Mg2SnS4 in I-42m; SG4; direction-averaged hole mass m_h (harmonic mean) 0.703 mₑ; shear modulus (VRH average) 11.41 GPa; Young's modulus (Voigt–Reuss–Hill average) 30.01 GPa; elastic stiffness coefficient c11 36.23 GPa; elastic stiffness coefficient c12 17.98 GPa
HfPt₂P₂ in P-3m1; rMS-RPBEl; formation energy from the elements -0.7 eV/atom
MoCr₄Mg in F-43m; PBEsol (remark: without LO-TO splitting); highest-frequency Γ mode without LO–TO splitting 408 cm⁻¹
Rh3Co5 in I-4m2, on the lattice of Rh3Ir5; r2SCAN; magnetic moment 1.7 Bohr magnetons per atom
WCo₃ in Pm-3n; PBEsol; magnetic moment 0.7 Bohr magnetons per atom
Pb₄CGe₃ in P3m1; SevenNet-l3i5 (machine-learned potential) (remark: doubtful: it relaxed to a cell whose proportions differ from the given one's by over 8%); B_0 43 GPa
NaBa₂Fe₂N₃ in C2/c; HSE06; computed min. direct gap 1.848 eV; maximum atom-resolved spin moment 3.181 μB
IrNi5 in C2/m, +1.6% uniaxial strain along [001], other dimensions held; PBEsol; mean density of states in a window of roughly ±0.2 eV centred on E_F 1.737 states/eV per atom; spin polarization ratio near the Fermi energy -34.69 %; maximum atom-resolved spin moment 0.610 μB; elastic strain energy 3.318 meV per atom; uniaxial tensile stress (negative in compression) 6.122 GPa
Mg₄SeSTe₂ in Ama2; PET-MAD-S 1.6 (machine-learned potential); B_0 43 GPa
UGa₂ in P6/mmm; PET-OMat-S (machine-learned potential) (remark: doubtful: the cell's symmetry or starting geometry may have kept it from a lower structure); volume per atom 19 Å³/atom [measured: volume = 20.52 Å³/atom (diffraction)]
ordered AlAs₀.₈Sb₀.₂ in I-4, uniaxial strain ε = +0.75% along [001]; vdW-DF2; direction-averaged hole mass m_h (harmonic mean) 0.172 mₑ; elastic strain energy 0.280 meV per atom; uniaxial tensile stress (negative in compression) 0.482 GPa
La₄Zn₄Al₃In in Pm; MGGAC; mean density of states in a window of roughly ±0.4 eV centred on E_F 0.512 states/eV per atom